First-principles data

M08-HX predicts that GaAl₃SbAs₃ [R3m, rhombohedral] (-2.4% uniaxial strain parallel to [11̄00]) has a calculated band gap of 2.72 eV. DFT-HSE06 predicts that Hf₂Sb [I4/mmm, tetragonal] has a calculated band gap of 0.00 eV. r2SCANh gives Ba₄BiTaO₈ [Cmmm, orthorhombic] a calculated band gap of 3.05 eV. SCAN0 predicts that wurtzite mercuric selenide has a calculated band gap of 0.51 eV. In the lab, HgSe (F-43m) shows a band gap of 0.0 eV (zero-gap material). r2SCAN+rVV10 gives MnP-type nickel monosilicide [Pnma, orthorhombic] (-3% uniaxial strain parallel to [001]) a calculated band gap of 0.00 eV. Experimentally, unstrained NiSi (Pnma) has a band gap of 0 eV (metallic, no gap). DFT-r2SCAN predicts that Pd5In [P-6m2] (on the lattice of Ag5In) has a calculated band gap of 0.00 eV. AM05 predicts that Ga₂AlBP₄ [R3m, rhombohedral] has a calculated band gap of 0.92 eV. HSE12s gives La₅Ag [P4/mmm, tetragonal] (+2% isotropic strain within the (110) plane) a calculated band gap of 0.00 eV. HSE06+D3(BJ) gives cinnabar (HgS) [P3221] (-4.5% biaxial strain in the (10-10) plane, other dimensions held) a calculated band gap of 1.82 eV. In the lab, unstrained HgS (α (cinnabar, hexagonal), P3121) shows a band gap of 2.0 eV. rMS-RPBEl predicts that TaZr₂CN₂ [I4mm, tetragonal] has a calculated band gap of 0.00 eV. HISS gives YRh₂Al₂ [Fmmm, orthorhombic] a calculated band gap of 0.00 eV. WC gives HfAgPtZn [I4̄m2, tetragonal] a calculated band gap of 0.00 eV. DD-r2SCANH predicts that AsPO₄ [Cmcm, orthorhombic] has a calculated band gap of 6.67 eV. r2SCAN-L predicts that ZrNi2Cu [I4/mmm] has a calculated band gap of 0.00 eV. DFT-HSE06 gives ZrRhNiIn [F4̄3m, cubic] a calculated band gap of 0.00 eV. DFT (LDA) gives Ti₃AlN [P4/mbm, tetragonal] (same cell size and shape as Ti₃GaN) a calculated band gap of 0.00 eV. HISS gives Ni₂SnPbO₆ [R3, rhombohedral] a calculated band gap of 3.20 eV. evGW0@PBEsol gives Ba₂CuAgCd₂S₅ [Cm, monoclinic] (+1.5% isotropic strain within the (001) plane) a calculated band gap of 1.70 eV. DFT-HSE06 predicts that LaYGaZn [F-43m] (on the lattice of LaYGaAl) has a calculated band gap of 0.00 eV. PBEsol0 gives Cs₂KAt₃ [P3̄m1, trigonal] a calculated band gap of 4.49 eV. DFT-HSE06 predicts that half-Heusler ScPtSn has a calculated band gap of 0.00 eV. RS-DDH predicts that gallium sesquisulfide [R3̄, rhombohedral] has a calculated band gap of 1.20 eV. Experiment gives Ga2S3 (monoclinic, Cc) a band gap of 3.05 eV (single crystal, 300 K, thermoreflectance). DFT-HSE06 gives Na₂SiS₃ [Cmc2₁, orthorhombic] (same cell size and shape as Ag₂SiS₃) a calculated band gap of 4.10 eV. DFT (LDA) gives h-ScN [P63/mmc] a calculated band gap of 0.35 eV. Measurements on ScN (Fm-3m) find a band gap of 0.9 eV. optB88-vdW gives Mg₃Zn₃SnO₈ [C2/m, monoclinic] (same cell size and shape as Mg₃Zn₃GeO₈) a calculated band gap of 2.11 eV. M08-HX gives MnIn₂S₂Se₂ [P1, triclinic] a calculated band gap of 4.34 eV. r2SCANh predicts that Pb₂Sn₂HgS₅ [Cm, monoclinic] has a calculated band gap of 1.16 eV. DFT-HSE06 predicts that Y₅AlN₆ [Cmmm, orthorhombic] (same cell size and shape as Sc₅AlN₆) has a calculated band gap of 0.54 eV. AM05 predicts that Pt₆SnPb₅ [R32, rhombohedral] (biaxially strained by -2.25% in the (0001) plane, cell otherwise fixed) has a calculated band gap of 0.00 eV. DFT-HSE06 predicts that PtNi₃O₆ [R3, rhombohedral] (+2% isotropic strain within the (0001) plane) has a calculated band gap of 1.78 eV. DFT-HSE06 gives lanthanum oxyselenide [I4/mmm, tetragonal] (-0.5% isotropic strain within the (001) plane) a calculated band gap of 3.50 eV. HSE06+D3(BJ) predicts that Sb4Se4TeS [P2/m] (-1.5% biaxial strain in the (001) plane) has a calculated band gap of 0.15 eV.